Simulation summary

TlTmTe2 (R-3m) was studied in PBEsol, where its energy to promote an f electron to empty band states (Hubbard-I limit) equals 6.1 eV.
Within r2SCAN+U, Ba6Sr4Mg2Ga2OsTa2W3O30 (Immm) is found to have a bulk modulus K of 161 GPa.
Ga3Al6Sb5As4 (Imm2) was studied in r2SCAN+rVV10, where its ρ equals 4.55 g/cm3, its decomposition energy ΔE_d (compound minus competing phases) equals 28 meV per atom and its cohesive energy (E_coh) equals 3.57 eV atom⁻¹.
Within Meep, on r2SCAN+U, LiNi2O4 (I4_1/amd) is found to have a wire grid polarizer contrast ratio at 365 nm of 19.0 dB and a transmittance of the wire-grid polariser at a wavelength of 365 nm of 68 %.
Within r2SCAN, Zr8ON7 (Fm-3m) is found to have a bulk modulus K of 250 GPa.
Within r2SCANh, Sr3Hg3Sb4 (I-43d) is found to have a formation energy per atom of -0.7 eV atom⁻¹.
AlB2-type ScB2 (P6/mmm) was studied in r2SCAN, where its modulus of rigidity (G) equals 204 GPa and its Young modulus equals 455 GPa. In experiments on it, the Young's modulus is 480 GPa (experiment quoted from Levchenko et al.).
Within phonons alone in r2SCAN, at 300 K, SrErS2 (R-3m) is found to have a r2SCAN electron mean free path at room temperature of 8.7 nm.
Within HSE06, K6Mg3As4S12 (P-43m) is found to have a calculated energy band gap of 2.6 eV.
BaSrMg4N4 (P-3m1) was studied in r2SCAN, where its net magnetization equals 0.0 Bohr magnetons per atom.
Li10Au3Zn4GaAl2As10 (C222) (wavelength: 780, thickness: 2500, diameter: 30, bias: 5, gap: HSE06, bands: semilocal) was studied in a photodiode's simulation (drift-diffusion, with HSE06's gap and AMSET on r2SCAN's bands), where its photodiode f_3dB equals 21.69 GHz, its QE at 780 nm equals 100 %, its η × f_3dB equals 21.69 GHz and its saturation photocurrent per unit area equals 2590.3 A/cm².
The (001) surface of MoTc4BeSi2 (I4/mcm) was studied in r2SCAN, where its vacuum work function equals 4.4 eV.
BeAl2GeN4 (I-42m) was studied in r2SCAN, where its ρ equals 4.04 g/cm3, its decomposition energy ΔE_d (compound minus competing phases) equals 38 meV per atom and its cohesive energy (E_coh) equals 5.41 eV atom⁻¹.
Pd3Au2Cd (P4/nmm) was studied in r2SCAN, where its net magnetization equals 0.0 Bohr magnetons per atom.
ZnBeSe2 (I-42d) (temperature: 300) was studied in Boltzmann equation in r2SCAN+rVV10, where its r²SCAN+rVV10 κ_l,avg at room temperature equals 18.6 W/m·K, its smallest principal value of the lattice thermal conductivity tensor at room temperature from the Boltzmann transport equation with r²SCAN equals 18.18 W/m·K, its κ_L,max/κ_L,min at room temperature (r2SCAN, BTE) equals 1.03, its mean relative phonon linewidth at room temperature (BTE, r2SCAN) equals 0.50 % and its off-diagonal share of the lattice thermal conductivity at room temperature from r2SCAN Boltzmann transport equals 0.92 %.
Y3RuO (Pnma) was studied in r2SCAN, where its V/N equals 20 Å³ per atom.
Tc (P63/mmc) was studied in r2SCAN, where its formation energy per atom equals 0.0 eV atom⁻¹.
Sr6Cu2O9 (P4/mnc) (temperature: 300) was studied in Boltzmann equation in PET-MAD, on a structure that the potential relaxed and DFT didn't, where its orientationally averaged κ_ph at room temperature from the BTE with MLIP force constants equals 1.11 W/m·K, its lattice thermal conductivity along the most conductive direction at room temperature from the Boltzmann transport equation with a machine-learned potential equals 1.13 W/m·K, its lattice thermal conductivity along the least conductive direction at room temperature (BTE, machine-learned potential) equals 1.07 W/m·K, its anisotropy factor κ_lat(max)/κ_lat(min) at room temperature from the BTE with MLIP force constants equals 1.06, its mean lattice contribution to the thermal conductivity at room temperature with all elements monoisotopic (Boltzmann equation, machine-learnt potential) equals 1.12 W/m·K and its mode-averaged relative phonon linewidth ⟨Γ/ω⟩ (MLFF + BTE, 300 K) equals 5.70 %.
Ba6PtTi2O11 (Immm) was studied in r2SCAN+rVV10, where its modulus of rigidity (G) equals 55 GPa and its Young modulus equals 143 GPa.
PdIBr (P41212) was studied in r2SCAN, where its formation energy per atom equals -0.4 eV atom⁻¹.
ordered Sr0.5Ca0.5S (R-3m) (temperature: 300) was studied in HSE06, where its HSE06 BTE lattice thermal conductivity κ_L in the best-conducting direction at room temperature equals 8.52 W/m·K, its HSE06-BTE average κ_lat at room temperature with no isotope scattering equals 8.20 W/m·K, its relative contribution of four-phonon processes to the scattering of heat-carrying modes at room temperature, from the Boltzmann transport equation with HSE06 equals 9.8 %, its κ-weighted median phonon MFP (HSE06, BTE, 300 K) equals 23.7 nm, its κ_lat (a axis, 300 K, HSE06 BTE) equals 8.52 W/m·K and its κ_L along b at room temperature (BTE, HSE06) equals 8.52 W/m·K.
Within r2SCAN+rVV10, ordered In0.5Ga0.5As (Pna2_1) is found to have a modulus of rigidity (G) of 36 GPa and a Young modulus of 92 GPa.
NiFe2Al2Te3 (P-3m1) was studied in r2SCAN, where its net magnetization equals 0.0 Bohr magnetons per atom.
Within r2SCAN+U, Cu3TiTa3O11 (R-3c) is found to have a decomposition energy ΔE_d (compound minus competing phases) of 21 meV per atom.
Within r2SCAN+rVV10, CsInO2 (P41212) is found to have a formation energy per atom of -1.7 eV atom⁻¹.
Ba(BrO3)2 (C2/c) was studied in r2SCAN, where its ρ equals 3.99 g/cm3 and its cohesive energy (E_coh) equals 3.16 eV atom⁻¹.
Within r2SCAN, ZnB2Se4 (I-4) is found to have a net magnetization of 0.0 Bohr magnetons per atom.
Within r2SCAN+U+rVV10, β-TiCl3 (remark: without scattering by spins) is found to have a lattice thermal conductivity along the a axis at room temperature from the Boltzmann transport equation with r2SCAN+U of 0.88 W/m·K, a b-axis κ_L at room temperature from the phonon BTE with r2SCAN+U of 0.88 W/m·K, a κ_ph ∥ c (300 K, BTE, r2SCAN with Hubbard U) of 14.32 W/m·K, an average lattice thermal conductivity of the isotopically pure crystal at room temperature (BTE, r2SCAN+U) of 5.56 W/m·K and a lattice thermal conductivity along the most conductive direction at room temperature (BTE, r2SCAN+U) of 14.32 W/m·K.
HgW2Se4 (P-3m1) was studied in r2SCAN+rVV10, where its V/N equals 22 Å³ per atom.
Within PBEsol, a (100) slab of V3B8 (C2/m) is found to have a surface energy of 3.1 J/m2.
CsGaP2 (P2_1) was studied in HSE06, where its calculated lowest direct bandgap equals 2.70 eV.
NiCo2Te4 (Fd-3m) (spin-orbit: if heavy) was studied in the bands' velocities (r2SCAN, with PBEsol's spin-orbit correction), where its ħω_p (r²SCAN) equals 2.24 eV.